Computed values

Calculations on rhombohedral LiBiSn2O6 [R3] with HSE06@PBE yield a calculated smallest direct gap of 4.263 eV.
Calculations on Pb2ZrSnO6 [Fm-3m] with HSE06@PBE yield a calculated VBM–CBM gap of 3.7 eV.
Calculations on tetragonal HfGeN2 [P4/mmm] with RPBE yield a DOS near EF (about ±0.4 eV) of 0.280 states/eV per atom.
Calculations on orthorhombic LaLuO3 [Pnma] (under 4 GPa pressure) with DFT (PBEsol) yield a relative enthalpy ΔH vs. the R-3c polymorph of -52.29 meV/atom.
With PET-OMAD-S+D3(BJ) (machine-learned potential), we obtain for β-GaSe [P6_3/mmc] a lowest ω_opt(Γ) (< 0 if imaginary) of 23.33 cm⁻¹.
With DFT (PBEsol), we obtain for Ga4N2PAs [Pm] (+1.6% biaxial strain in the (010) plane) a maximum distance from P to its first-shell neighbors of 2.419 Å and a relative change in the (010) interplanar spacing of -1.213 %.
Calculations on AlF3 [Pm-3m] (-2% biaxial strain in the (001) plane) with DFT (r2SCAN) yield an atomic volume of 11 A^3/atom. In experiments on unstrained AlF3 (R-3c), the volume is 10.90 Å³/atom (diffraction).
Calculations on hexagonal VCrS4 [P-6m2] (constrained to the MoCrS4 lattice) with r²SCAN+rVV10 yield a total magnetic moment per atom of 0.5 μB/atom.
With DFT (PBEsol), we obtain for monoclinic Ga6AsSb5 [Cm] an atomic volume of 27 A^3/atom.
Calculations on KLiCoO2 [C2/m] with PBE+U yield a total magnetic moment per atom of 0.0 μB/atom.
Calculations on TiSiO4 [Cmmm] with DFT (PBE) yield a direction-averaged hole mass mh (harmonic mean) of 1.781 m_0.
With optB88-vdW, we obtain for hexagonal ordered Ta0.5Nb0.5Te2 [P-6m2] ((0001) plane strained biaxially by +2%, remaining dimensions unchanged) a DOS near EF (about ±0.2 eV) of 1.010 states/eV per atom.
With DFT (PBEsol), we obtain for tetragonal ordered GeS0.25Se0.75 [P4/mmm] (remark: without LO-TO splitting) a highest-frequency Γ mode without LO–TO splitting of 193 cm⁻¹.
With HSEsol, we obtain for monoclinic ordered YSc0.5In1.5N3 [C2] (uniaxial [001] strain of +2.4%) a calculated VBM–CBM gap of 2.2 eV.
With DFT (LDA), we obtain for rock-salt GaN [Fm-3m] (+1.6% uniaxial strain along [111], other dimensions held) a calculated VBM–CBM gap of 0.5 eV. In the lab, unstrained GaN (P63mc) shows a band gap of 3.4 eV (bulk).
With DFT (PBE), we obtain for hexagonal InP [P6_3mc] (constrained to the InAs lattice) (remark: without LO-TO splitting) a highest-frequency Γ mode without LO–TO splitting of 269 cm⁻¹. In the lab, unstrained InP (zinc blende (B3), F-43m) shows a highest zone-centre phonon of 306.9 cm⁻¹ (confocal micro-Raman).